Computed values

Within HISS, ZnTeO4 in P2/c (remark: without LO-TO splitting) is found to have a highest Γ-point phonon frequency of 859 1/cm.

Within M06-HF, Li2TaBiO6 in R3 (+1.5% biaxial strain in the (0001) plane, other dimensions held) is found to have a calculated smallest valence-to-conduction band gap at the same k-point of 9.458 eV.

Bi2Ga3CuTe2 in P-4m2 was studied in DFT (PBEsol), where its formation energy per atom equals -0.07 eV per atom.

Zr6C2N in P-31m was studied in hybrid DFT (HSE06), where its volume per atom equals 16.9 Å³/atom.

GaSc2Mg in P4/mmm was studied in DFT (LDA), where its formation energy per atom equals -0.37 eV per atom.

Within rVV10, SnScSbTe4 in R3m (+1% uniaxial strain parallel to [0001]) is found to have a calculated energy gap of 0.43 eV.

CsTlCu2Br3Cl in P1 was studied in DFT (PBEsol), where its volume per atom equals 32.7 Å³/atom.

ordered Zr2NTe0.5Se0.5 in P-6m2 was studied in DFT (r2SCAN), where its volume per atom equals 16.9 Å³/atom.

Within HSE06+D3(BJ), ordered GaTe0.5S0.5 in R3m (at 2 GPa) is found to have a volume per atom of 23.5 Å³/atom.

Within rVV10, PtCu2Sn2 in P-6m2 is found to have a formation energy per atom of -0.07 eV per atom.

Pt2KP2 in I4/mmm was studied in PET-MAD-S 1.6 (machine-learned potential), where its volume per atom equals 21.7 Å³/atom.

Rh2TiSc3 in P4mm was studied in DFT (LDA), where its DOS within ~0.2 eV of EF equals 1.466 states/eV per atom.

wurtzite ZnSe was studied in DD-r²SCANH, where its calculated energy gap equals 2.89 eV. Experimentally, it has a band gap of 2.8 eV (wurtzite, 0 K, direct).

Y2LuN3 in Imm2 was studied in HSE06+BSE (remark: doubtful), where its EB of the lowest-lying direct exciton equals 0.344 eV and its refractive index n at 589 nm with electron-hole interaction equals 2.675.

VTaSi2P2 in P4mm was studied in WC, where its DOS within ~0.4 eV of EF equals 0.255 states/eV per atom.

SnHgCuAgS4 in I-4 (ε_biax = +0.5% in the (100) plane) was studied in DFT (r2SCAN) (remark: without LO-TO splitting), where its highest Γ-point phonon frequency equals 333 1/cm.

PtSeTe in C2/m was studied in PET-OMat-S (machine-learned potential), where its lowest optical-branch frequency at the BZ center (negative for an imaginary mode) equals 74.95 1/cm.

ZnIn2HfO6 in R3 was studied in hybrid DFT (HSE06), where its calculated smallest valence-to-conduction band gap at the same k-point equals 4.016 eV.

HfBaAs2O8 in C2/m was studied in WC (remark: doubtful: it includes the strain energy of another functional's geometry), where its formation energy per atom equals -2.19 eV per atom.

MoSiC2 in R3m was studied in PET-OMAD-S (machine-learned potential), where its lowest optical-branch frequency at the BZ center (negative for an imaginary mode) equals 147.1 1/cm.

B2PAs in P-4m2 (ε_biax = +1.5% in the (100) plane) was studied in DFT (PBEsol), where its volume per atom equals 12.8 Å³/atom.

Nb2TaMo3 in P2/m was studied in DFT (PBEsol), where its volume per atom equals 16.3 Å³/atom.

Within hybrid DFT (HSE06), AlOsMoLi in F-43m (ε_biax = -1.2% in the (001) plane) is found to have a DOS within ~0.2 eV of EF of 0.054 states/eV per atom, a strain energy of 3.530 meV/atom and an avg. in-plane stress (+ = tension) of -3.518 GPa.

ordered Sc0.5In0.5WN3 in Pm ((100)-plane biaxial strain: -3%, cell clamped out of plane) was studied in hybrid DFT (HSE06), where its calculated energy gap equals 2.51 eV.

Within DFT (r2SCAN), AgPd2Mg in P4/mmm is found to have a formation energy per atom of -0.44 eV per atom.

Within PET-MAD-S 1.6 (machine-learned potential), TaAg2Cu3 in P4mm (at 16 GPa) (remark: without LO-TO splitting) is found to have a highest Γ-point phonon frequency of 267 1/cm.

Within PET-OMat-S (machine-learned potential), Au2MoTa3 in Amm2 is found to have a formation energy per atom of -0.07 eV per atom.

Within DFT (LDA), AlBP2 in R3m (under +2.4% shear between [1-100] and [0001]) is found to have a strain energy of 1.716 meV/atom and a tangential stress of 1.461 GPa.

ordered RbMg0.5Cd0.5F3 in Fm-3m (ε_biax = +1.5% in the (001) plane) was studied in HSE06+BSE, where its EB of the lowest-lying direct exciton equals 1.666 eV, its first bright exciton energy EX equals 6.052 eV and its refractive index n at 589 nm with electron-hole interaction equals 1.553.

Within rigid-ion Morse (force field), rhombohedral TiBaO3 (ε_biax = -1.6% in the (11-20) plane) (remark: doubtful) is found to have a volume per atom of 12.5 Å³/atom. When unstrained TiBaO3 (R3m) is measured, the volume is 12.83 Å³/atom (diffraction).

HfZr3N2 in Amm2 was studied in HSEsol, where its calculated energy gap equals 0.00 eV.

ScBiSb2S6 in R3m was studied in r²SCAN+D3(BJ)-ATM, where its volume per atom equals 24.1 Å³/atom.